Computed values

crystal	space group	system	experiment	functional	result
orthorhombic CoHf2Sc	Cmcm	-	-	r2SCAN	mean combined spin moment of each Sc atom and the polarization it induces 0.32 Bohr magnetons; mean combined spin moment of each Co atom and the polarization it induces 0.04 Bohr magnetons
rhombohedral Zn8Mg3Sc	R3m	-	-	r2SCAN	DOS at EF 0.34 per eV per atom
monoclinic YLa2C6	C2/m	-	-	r2SCAN	formation energy per atom -0.33 eV/atom
monoclinic BiBaO2F	P21/m	-	-	r2SCAN	energy above the convex hull 50 meV per atom; crystal binding energy relative to isolated atoms 4.66 eV/atom; mass per unit volume 6.05 g/cm3; formation energy per atom including spin-orbit coupling -2.411 eV/atom
trigonal AlCdAgF6	P-31c	-	-	r2SCAN	electron density-of-states effective mass 0.54 m_e; conduction band effective density of states Nc at 300 K 9.8e+18 per cm³; energy separation between the two lowest conduction bands 1.39 eV; effective mass of holes 7.6 m_e; effective hole mass for density of states calculations 26 m_e; VB effective density of states at 300 K 3.3e+21 per cm³
RuCuZn	P4/nmm	-	-	r2SCAN	mean Bader charge on ruthenium atoms -0.13 e; mean Bader charge on copper atoms -0.08 e; mean Bader charge on zinc atoms 0.21 e
rhombohedral Sn4Li5Na	R3m	-	-	r2SCAN	Sn 5s partial density of states at the Fermi level per eV per Sn atom 0.066; Sn 5p partial density of states at the Fermi level per eV per Sn atom 0.43
FeCuP6	C2/m	-	-	r2SCAN	interband contribution to ε2 at 3 eV 17; interband contribution to ε2 at 5 eV 13
orthorhombic AmCr2LaO6	Pmc21	-	-	HSE06	magnitude of the largest Am magnetic moment within atomic spheres 5.46 Bohr magnetons; magnitude of the largest Cr magnetic moment within atomic spheres 2.40 Bohr magnetons
tetragonal Cd2La2SbPO2	P4mm	121Sb Mössbauer spectroscopy	-	r2SCAN	chemical isomer shift of antimony with respect to InSb 0.37 mm/s; Mössbauer quadrupole coupling of antimony -6.47 mm/s; principal EFG component Vzz at the Sb site 14.8 ×10²¹ V/m²; Sb quadrupolar asymmetry parameter ηQ 0.00
tetragonal BiSn3Au4Sr2	P-4m2	-	-	r2SCAN	principal EFG component Vzz at the Sr site 1.44 ×10²¹ V/m²; Sr quadrupolar asymmetry parameter ηQ 0.43; magnitude of e²qQ/h at the Sr site 10.6 MHz; highest-frequency Sr NQR line 1.75 MHz; principal EFG component Vzz at the Bi site -30.5 ×10²¹ V/m²; Bi quadrupolar asymmetry parameter ηQ 0.00
monoclinic Ga2Cu8Si	C2/m	-	-	r2SCAN	plasma frequency 7.44 eV; square root of the mean-square Fermi velocity 9.95 ×10⁵ m/s; ρ0 × λ 9.18 ×10⁻¹⁶ Ω m²; lowest free-carrier plasma energy 7.13 eV; plasma frequency along the direction where it is highest 7.67 eV; resistivity–mean free path product along the best axis 8.92 ×10⁻¹⁶ Ω m²
orthorhombic SbSBr	Pnma	-	-	r2SCAN+rVV10	occupied Br 4p band center relative to the valence band maximum -1.98 eV
orthorhombic Ag3Nd2CsTe5	Cmcm	-	-	r2SCAN+rVV10	K/μ 1.91; longitudinal wave speed cL 3.08 km/s; transverse sound velocity 1.71 km/s; mean sound velocity vm 1.91 km/s; θD 179 K; κ_min 0.36 W/m·K
C20H18F8I2N4O2	P-1	-	-	r2SCAN+rVV10	mean Bader charge on carbon atoms 0.54 e; mean Bader charge on hydrogen atoms 0.11 e; mean Bader charge on oxygen atoms -1.26 e; mean Bader charge on nitrogen atoms -1.32 e; mean Bader charge on iodine atoms 0.21 e; mean Bader charge on fluorine atoms -0.67 e
triclinic C30H24N4	P-1	-	-	HSE06	theoretical band gap 2.82 eV
GaPSe4	C2221	-	-	r2SCAN+rVV10	electron effective mass along [100] 0.51 m_e; c-axis electron effective mass 0.63 m_e; me* along b 1.3 m_e
orthorhombic NbTaSi	Fmmm	-	-	r2SCAN	B0 215 GPa
tetragonal GaCuO2	I-42d	-	GaCuO2 (phase not stated): optical gap = 3.6 eV (direct absorption edge, at F and L points); GaCuO2 (Pna21): band gap = 1.47 eV (powder, diffuse reflectance absorption edge)	HSE06	theoretical direct band gap 0.41 eV; bandgap calculated with spin–orbit coupling (SOC) 0.38 eV; theoretical lowest direct bandgap including spin-orbit interaction 0.38 eV
cubic Hg3NaF8	Pm-3m	-	-	r2SCAN	μ_0M_s 0.071 T; spin polarization at the Fermi level -100 %
tetragonal Ga3NiBa	I4mm	-	-	r2SCAN	mean Ba Bader volume 24.7 Å³; mean Ni Bader volume 17.9 Å³; mean Ga Bader volume 20.3 Å³
tetragonal Fe3B2	P4/mbm	-	-	r2SCAN	average volume per atom 8.8 Å3/atom
rhombohedral Pd9Sc2Ca	R-3m	-	-	r2SCAN	Re εr at 633 nm wavelength -6.2; imaginary part of the dielectric constant at a wavelength of 633 nm 19
triclinic CuAg2NaCl6	P1	-	-	r2SCAN	electron density-of-states effective mass 4.2 m_e; conduction band effective density of states Nc at 300 K 2.2e+20 per cm³; energy of the next same-spin conduction band above the lowest conduction band 0.41 eV; effective mass of holes 2.7 m_e; effective hole mass for density of states calculations 4.8 m_e; VB effective density of states at 300 K 2.6e+20 per cm³